When AlFe2Si (space group Fm-3m) is calculated with OFR2, the enthalpy of formation is -0.42 eV per atom.
When NiZnC4N4 (space group #132) is calculated with mBEEF, the electron band mass is 1.85 mₑ.
When CS14 (space group #166) is calculated with rVV10, the calculated smallest valence-to-conduction band gap at the same k-point is 2.216 eV.
When PbSn2Se3 (space group #71) is calculated with r²SCAN, the maximum first-shell Se–neighbour separation r_max is 3.082 angstrom.
When AuSnBi (space group Fddd) is calculated with r²SCAN, the near-Fermi-level density of states (DOS, window half-width ≈ 0.4 eV) is 0.388 states/eV per atom.
We ran HISS on KPF6 (space group R-3) (+3.6% shear strain between [0001] and [11-20]) and found that its electron band mass is 0.59 mₑ.
When La2Ti2O7 (space group #12) is calculated with GGA-PBEsol (remark: doubtful), the hole effective mass mh* harmonically averaged over directions is 1.543 mₑ.
When beta-quartz SiO2 (+1.6% uniaxial strain along [0001], other dimensions held) is calculated with LDA, the calculated electronic band gap is 5.35 eV. Experiment gives unstrained SiO2 (quartz, P3121) a band gap of 9.0 eV (approximate).
We ran GGA-PBEsol on NiAu6Al (space group #123) and found that its density is 16.57 g cm⁻³, its nearest-neighbor distance averaged over all atoms is 2.798 angstrom, its unit-cell edge length a is 4.032 angstrom, its cell length c is 7.812 angstrom and its mean distance between the nickel site and the 12 closest atoms is 2.810 angstrom.
We ran RPA@r²SCAN on ZnSiN2 (space group #166) and found that its enthalpy of formation is 0.35 eV per atom.
We ran PET-OMat-S (machine-learned potential) on AgHgF3 (space group Pm-3m) and found that its volume is 18.7 A^3/atom.
We ran WC on rock-salt TaC (+1.6% biaxial strain in the (001) plane) and found that its near-Fermi-level density of states (DOS, window half-width ≈ 0.2 eV) is 0.322 states/eV per atom and its Fermi velocity averaged over the Fermi surface is 9.383 10⁵ m/s.
When CoAg (space group #11) is calculated with GGA-PBEsol (remark: without LO-TO splitting), the highest optical phonon frequency at Γ is 249 cm-1.
When OsTe2Br12 (space group #12) is calculated with r²SCAN+rVV10, the net magnetization is 0.13 μB per atom.
When Ge7Si6C (space group R3m) (at 12 GPa) is calculated with r²SCAN, the unit-cell edge length a is 3.690 angstrom, the cell length c is 63.79 angstrom, the density is 4.562 g cm⁻³, the nearest-neighbor distance averaged over all atoms is 2.222 angstrom, the d_min(C–first shell) is 1.867 angstrom and the maximum first-shell C–neighbour separation r_max is 1.867 angstrom.
We ran LDA on Pt5CuSi (space group P4/mmm) and found that its near-Fermi-level density of states (DOS, window half-width ≈ 0.2 eV) is 0.797 states/eV per atom.
When B-Ta2O5 (space group C2/c) (+2.25% uniaxial strain along [100]) is calculated with HSE, the calculated electronic band gap is 4.47 eV. Experimentally, unstrained Ta2O5 (phase not stated) has a band gap of 4.2 eV (300 K).
When ZnAs2 (space group #98) is calculated with LDA, the volume is 20.3 A^3/atom. As measured, ZnAs2 (P21/c) has a volume of 23.29 Å³/atom (diffraction).
When Li2CdSn (space group #216) is calculated with r²SCAN (remark: without LO-TO splitting), the highest optical phonon frequency at Γ is 288 cm-1.
We ran r²SCAN on La4Te3 (space group #166) and found that its density is 6.104 g cm⁻³, its nearest-neighbor distance averaged over all atoms is 3.223 angstrom, its unit-cell edge length a is 4.454 angstrom, its cell length c is 44.58 angstrom and its mean first-shell distance at the La site is 3.231 angstrom.
We ran HSE on Ta3NbW2C3 (space group P3m1) (P3m1 order with 12% unlike pairs) and found that its calculated electronic band gap is 0.00 eV.
We ran GGA-PBEsol on CsNaZn3O4 (space group #8) and found that its enthalpy of formation is -1.42 eV per atom.
We ran GGA-PBEsol on AlB2-type WB2 (space group #191) and found that its near-Fermi-level density of states (DOS, window half-width ≈ 0.2 eV) is 0.452 states/eV per atom, its Fermi velocity averaged over the Fermi surface is 7.514 10⁵ m/s, its Voigt–Reuss–Hill shear modulus is 162.8 GPa, its Young's modulus (Voigt–Reuss–Hill average) is 421.1 GPa, its C11 is 631.8 GPa and its C12 is 158.5 GPa.
When CaScAl4 (space group #51) is calculated with GGA-PBEsol, the volume is 19.2 A^3/atom.
When GeH2Br2 (space group C2/m) (on the lattice of GeH2Cl2) is calculated with rVV10, the calculated smallest valence-to-conduction band gap at the same k-point is 2.484 eV.
When Mo4Nb (space group #87) (on the lattice of Mo4Cr) is calculated with TM, the near-Fermi-level density of states (DOS, window half-width ≈ 0.2 eV) is 0.500 states/eV per atom.
We ran GGA-PBEsol on Ti3Si4Ge2 (space group #5) and found that its calculated electronic band gap is 0.00 eV.
We ran r²SCAN+D3(BJ) on TaWMo2Se8 (space group #44) and found that its volume is 20.9 A^3/atom.
When NiPbH6 (space group R-3m) is calculated with TASK, the calculated electronic band gap is 3.12 eV.
We ran r²SCAN on Al4PBiSb2 (space group #121) and found that its volume is 27.6 A^3/atom.
When InSb3S3Te3 (space group #6) (on the lattice of BiSb3S3Te3) is calculated with optB88-vdW, the calculated electronic band gap is 0.22 eV.
We ran GGA-PBEsol on Mn6ZnSn (space group #6) (at 2 GPa) and found that its maximum first-shell Zn–neighbour separation r_max is 2.708 angstrom and its change in cell volume is -1.439 %.